Calculations on Ge3Si8Sn (P3m1) with SevenNet-l3i5 (machine-learned potential) yield a bulk modulus B0 of 74 GPa.
Calculations on the Fe-Ni compound Fe7Ni (Cmmm) with EAM (force field) yield a lowest zone-center optical phonon frequency (negative if imaginary) of 112.7 cm^-1.
With MACE-MPA-0 (machine-learned potential), we obtain for Cd3SiTe (Pmmm) (remark: doubtful: it relaxed to a cell whose proportions differ from the given one's by over 8%) a lowest zone-center optical phonon frequency (negative if imaginary) of 10.76 cm^-1.
Calculations on the Fe-Pt-Ni compound FePtNi2 (Pmma) (ε_[100] = -1.2%, uniaxial) with DFT-PBEsol yield a magnetic moment per atom of 1.16 μB/atom.
With DFT-PBEsol, we obtain for C2SiTi (P3m1) (P3m1 site ordering, fraction of unlike pairs = 12%) a density ρ of 3.577 g/cm^3, a mean nearest-neighbor separation of 1.938 angstrom, a lattice parameter along the a axis of 3.190 angstrom and a length of lattice vector c of 21.06 angstrom.
With DFT-r2SCAN, we obtain for YAl2Si2 (P-3m1) (-1.2% uniaxial strain along [1-100]) an average DOS within approximately ±0.2 eV of the Fermi level of 0.310 states/eV per atom, a total energy per atom referenced to zero strain of 1.059 meV per atom and an axial stress under uniaxial loading (tensile positive) of -1.380 GPa.
With DFT-PBE, we obtain for cubic perovskite CaCsF3 (Pm-3m) (+3.38% shear, axes [110] and [001]) a total energy per atom referenced to zero strain of 1.563 meV per atom and a stress in shear of 0.773 GPa.
Measurements on InN (P63mc) find a Debye temperature of 660 K (calorimetric, fit over narrow temperature range, heat capacity Debye fit). Calculations on rock-salt InN (Fm-3m) with DFT (LDA) yield a transverse acoustic velocity vT in polycrystalline form of 3.568 km/s and a Debye temperature from elastic constants of 509.9 K.
When AuBr (phase not stated) is measured, the formation enthalpy is -14 kJ/mol (298 K). With optB88-vdW, we obtain for I-AuBr (I4_1/amd) (remark: doubtful: it includes the strain energy of another functional's geometry) a ΔEf of -0.27 eV per atom.
When unstrained Bi2GeTe4 (trigonal, R-3m) is measured, a = 4.323 Å and the density is 7.512 g/cm³ (X-ray density). Calculations on Bi2GeTe4 (R-3m) (-1% (0001) biaxial strain) with rev-vdW-DF2 yield a lattice parameter along the a axis of 4.315 angstrom, a length of lattice vector c of 41.90 angstrom, a density ρ of 7.381 g/cm^3, a mean nearest-neighbor separation of 3.038 angstrom, a shortest Bi–neighbor distance in the first coordination shell of 3.066 angstrom and a distance from bismuth to the furthest atom in its first coordination sphere of 3.265 angstrom.
With DFT-PBEsol, we obtain for the Hf-Cu compound HfCu (R-3m) a volume of 17.3 Å³/atom.
Experimentally, ZnO (P63mc) has a volume of 11.80 Å³/atom (diffraction). Calculations on zinc oxide (ZnO) (P6_3/mmc) with PBE+D3(BJ) yield a volume of 14.2 Å³/atom.
With RPBE, we obtain for ordered In1.5Al0.5O3 (R3) a calculated bandgap of 1.57 eV.
Calculations on ordered Mo0.5W0.5S2 (P-6m2) with rev-vdW-DF2 yield a lattice parameter along the a axis of 3.169 angstrom, a length of lattice vector c of 12.37 angstrom, a density ρ of 6.298 g/cm^3 and a mean nearest-neighbor separation of 2.413 angstrom.
With DFT-r2SCAN, we obtain for LuScSi2O7 (C2) (at 4 GPa) a calculated bandgap of 5.39 eV.
With MACE-MPA-0+D3(BJ) (machine-learned potential), we obtain for GeO8Zr3 (Cmmm) a lowest zone-center optical phonon frequency (negative if imaginary) of 63.59 cm^-1.
Calculations on palladium nickel germanide (Pd4Ni2Ge3) (Amm2) with PET-OMat-S (machine-learned potential) yield a ΔEf of -0.38 eV per atom.
With PBE+D3(BJ), we obtain for vanadium selenide (VSe2) (R-3m) a calculated bandgap of 0.00 eV.
With DFT-r2SCAN, we obtain for BaSrNiWO6 (F-43m) a magnetic moment per atom of 0.20 μB/atom.
Calculations on bismuth selenide (Bi2Se) (P-3m1) (under biaxial strain of +2.4% in the (10-10) plane, other dimensions fixed) with SevenNet-l3i5 (machine-learned potential) yield a total energy per atom referenced to zero strain of 8.165 meV per atom and a mean in-plane stress (negative in compression) of 1.556 GPa.
As measured, unstrained WSe2 (P63/mmc) has a volume of 20.15 Å³/atom (diffraction). Calculations on 2H-WSe2 (P63/mmc) (+3% uniaxial strain along [11-20]) with GFN1-xTB (tight binding) yield a volume of 19.3 Å³/atom.
With HSE03, we obtain for CMoN3TaTi2 (P3m1) (constrained to the TaMoW2CN3 lattice) a calculated bandgap of 0.00 eV.
With PBE+D3(BJ), we obtain for Mo2Se3Te5W2 (Pm) a volume of 22.7 Å³/atom.
With DFT-PBE, we obtain for niobium molybdenum nitride (Nb2MoN3) (P-6m2) an average DOS within approximately ±0.4 eV of the Fermi level of 0.374 states/eV per atom.
With vdW-DF-cx, we obtain for Cd5Zn3SSe7 (R3m) an effective mass of electrons of 0.08 m_0.
With PET-OMAD-S (machine-learned potential), we obtain for Sb2SiZn (R3m) a bulk modulus B0 of 52 GPa.
With GLLB-SC, we obtain for Ca2NF (P-3m1) an effective mass of electrons of 0.45 m_0.
With PBE+D3(BJ), we obtain for strontium iodide (SrI2) (Fm-3m) (-1.5% (001) biaxial strain) a calculated minimum direct band gap of 2.977 eV.
With r2SCAN+rVV10, we obtain for WMo2VTeO7 (Cm) (remark: doubtful: it includes the strain energy of another functional's geometry) a ΔEf of -1.85 eV per atom.
Calculations on an ultrathin sheet of tin selenide (SnSe) (biaxial strain ε∥ = -1%) with revPBE yield an orientationally averaged effective hole mass (harmonic average) of 0.181 m_0, a total energy per atom referenced to zero strain of 1.293 meV per atom and an avg. in-plane σ2D (tension > 0) of -0.438 N/m.
Calculations on zinc tin oxide (ZnSnO2) (P4mm) with PBE+D3(BJ) (remark: doubtful: the cell is unstable against strain in DFT) yield an elastic constant C11 of 90.69 GPa, an elastic constant C12 of 83.88 GPa, an elastic constant C13 of 9.61 GPa, an elastic constant C33 of 20.40 GPa and an elastic constant C44 of -5.14 GPa.
Calculations on tin rhenium sulfide (SnReS4) (P3m1) with SevenNet-0 (machine-learned potential) (remark: doubtful: it includes the strain energy of another functional's geometry) yield a ΔEf of -0.29 eV per atom.